Simulation summary

At the BLYP level, MgCN2 (R-3m) (-1.2% biaxial strain in the (0001) plane) shows a volume of 11.2 A^3/atom.

According to DFT-LDA, cubic As1 Li1 Mg1 (F-43m) has a CBM effective mass of 0.13 m_0.

According to DFT (PBEsol), body-centered cubic Nb (at 2 GPa) has a unit-cell edge length a of 3.259 Å, a ρ_calc of 8.913 g/cm3, an average distance from each atom to its closest neighbor of 2.822 Å, a minimum first-shell distance around Nb of 2.822 Å, a maximum distance from Nb to its first-shell neighbors of 2.822 Å and a (V − V_0)/V_0 of -1.039 %. Experimentally, Nb (bcc, Im-3m) at ambient pressure has a = 3.296 Å. Experimentally, Nb (cubic, Im-3m) at ambient pressure has a density of 8.57 g/cm³ (298 K).

At the DFT (PBEsol) level, cubic Cu2 Ta1 Ti1 (Fm-3m) shows an elastic tensor component C44 of 59.42 GPa, a ħω_p (directional average) of 3.652 eV, a ρ × λ (directional average) of 10.55 10⁻¹⁶ Ω m² and a Hill-averaged Poisson ratio of 0.423.

At the DFT (PBEsol) level, tetragonal Ge1 Nb1 Si3 W1 (P4mm) shows a frequency of the lowest Γ-point optical mode (negative values denote imaginary frequencies) of 144.2 cm^-1, a phonon resistivity ρ_ph parallel to c at T = 300 K of 47.36 μΩ·cm, an electron-phonon coupling constant λ of 0.191 and an electronic mean free path at T = 300 K of 13.59 nm.

At the PET-OMAD-S (machine-learned potential) level, CaCd2As2 (P-3m1) shows a G_H of 29.59 GPa, a VRH Young's modulus of 75.02 GPa, an elastic tensor component C11 of 107.3 GPa, an elastic tensor component C12 of 41.63 GPa, an elastic tensor component C13 of 29.77 GPa and an elastic tensor component C33 of 76.86 GPa.

At the DFT (PBE) level, tetragonal Ag1 Ir3 (P4/mmm) shows an electronic DOS in a window of about ±0.2 eV centered on the Fermi energy of 0.749 states/eV per atom and a Fermi-surface average of v_F of 5.159 10⁵ m/s.

According to PET-OMAD-S (machine-learned potential), cubic Pb3 Se4 Sr1 (Pm-3m) has a polycrystalline transverse sound velocity of 1.760 km/s and a Debye temperature from elastic wave velocities of 190.8 K.

According to DFT (PBEsol), w-BN (P63mc) (at 5 GPa) has an elastic tensor component C13 of 69.72 GPa, an elastic tensor component C33 of 1087 GPa, an elastic tensor component C44 of 338.4 GPa, a Hill-averaged Poisson ratio of 0.129, a polycrystalline P-wave velocity of 16.22 km/s and a polycrystalline transverse sound velocity of 10.59 km/s. When BN (cubic, F-43m) at ambient pressure is measured, the Poisson's ratio is 0.12 (polycrystal, 298 K). When BN (wurtzite, P63mc) at ambient pressure is measured, the longitudinal speed of sound is 16000 m/s (orientational average, inelastic X-ray scattering) and the transverse speed of sound is 11450 m/s (orientational average, inelastic X-ray scattering).

At the PET-MAD-S 1.6 (machine-learned potential) level, HfNbSi (P3m1) shows an elastic tensor component C44 of 75.78 GPa, a Hill-averaged Poisson ratio of 0.340, a polycrystalline P-wave velocity of 4.663 km/s, a polycrystalline transverse sound velocity of 2.295 km/s and a Debye temperature from elastic wave velocities of 287.6 K.

At the SevenNet-0 (machine-learned potential) level, trigonal C3 Ta1 Ti2 (P-3m1) shows a volume of 10.6 A^3/atom.

At the r2SCAN meta-GGA level, cubic Ag1 Cu1 Sn1 (F-43m) shows a frequency of the lowest Γ-point optical mode (negative values denote imaginary frequencies) of 116.4 cm^-1, an electron-phonon coupling constant λ of 0.377 and an electronic mean free path at T = 300 K of 14.43 nm.

According to r2SCAN meta-GGA, WPtGe2 (Fm-3m) has an elastic tensor component C44 of 49.49 GPa, a ħω_p (directional average) of 5.139 eV, a ρ × λ (directional average) of 15.56 10⁻¹⁶ Ω m², a Hill-averaged Poisson ratio of 0.343, a polycrystalline P-wave velocity of 4.496 km/s and a polycrystalline transverse sound velocity of 2.196 km/s.

At the DFT-LDA level, Heusler ZrNi2Al (on the lattice of ZrNi2Ga) shows a calculated bandgap of 0.00 eV. Experiment gives unstrained ZrNi2Al (Heusler, Fm-3m) a band gap of 0 eV (a metal, no gap).

At the DFT (PBEsol) level, hexagonal CdSe (at 1 GPa) shows a (V − V_0)/V_0 of -1.820 %.

At the DFT (PBE) level, trigonal Al1 Ga2 N3 (P3m1) shows a harmonic mean of the directional hole effective masses of 0.467 m_0.